With r²SCAN+D4, we obtain for the (311) face of Mg (space group No. 225) (6.8 Å thin film) an electron work function of 3.56 eV. Measurements on Mg (P63/mmc) find a work function of 3.66 eV.

With DFT-r2SCAN, we obtain for the (11-20) face of α-CTa2 (space group No. 164) (6.2 Å thin film) an electron work function of 3.56 eV.